DFT results

1. Al$_4$As$_2$NP (space group Cm, No. 8), +1.5% biaxial strain in the (001) plane: r²SCAN lattice parameter a 13.98 Å, cell length b 3.812 Å, unit-cell edge length c 6.442 Å, ρ$_{calc}$ 3.330 g/cm3, mean nearest-neighbour distance 2.174 Å, shortest P–neighbor distance in the first coordination shell 2.314 Å
2. LiNaNb$_2$O$_6$ (space group R3, No. 146), +1.5% shear strain between [0001] and [11-20]: GGA-PBE (remark: doubtful) CBM effective mass 2.39 m0
3. N$_2$OSiTi (space group Cm, No. 8): MACE-MPA-0 (machine-learned potential) (remark: without LO-TO splitting) top zone-centre optical mode 915 cm-1
4. CdO (space group P42/mnm): GGA-PBEsol (remark: without LO-TO splitting) top zone-centre optical mode 489 cm-1 [lab value: CdO (rocksalt, Fm-3m): highest zone-centre phonon = 262 cm⁻¹ (infrared measurements)]
5. Mn$_2$O$_4$Si (space group Fd-3m, No. 227), on the lattice of Co2SiO4: AM05 largest local spin magnetic moment μ$_{spin}$ 4.150 Bohr magnetons [lab value: unstrained Mn2O4Si (orthorhombic, Pnma): ordered moment = 5 μB (for Mn, 4.2 K)]
6. BrClCs$_2$ (space group P4mm, No. 99), -1.5% biaxial strain in the (001) plane, other dimensions held: PET-OMAD-S (machine-learned potential) elastic strain energy 2.156 meV per atom, mean in-plane stress σ$_∥$ (positive = tensile) -0.666 GPa
7. Ge$_5$Si$_2$Sn (space group P3m1, No. 156), P3m1 order with 10% unlike pairs: GFN1-xTB (tight binding) relative energy taking the P3m1 atomic ordering with 20% unlike-species pairs as zero 10.26 meV per atom
8. AuIn$_4$Pd$_3$ (space group P3m1, No. 156): GGA-PBEsol DOS near E$_F$ (about ±0.2 eV) 0.415 states/eV per atom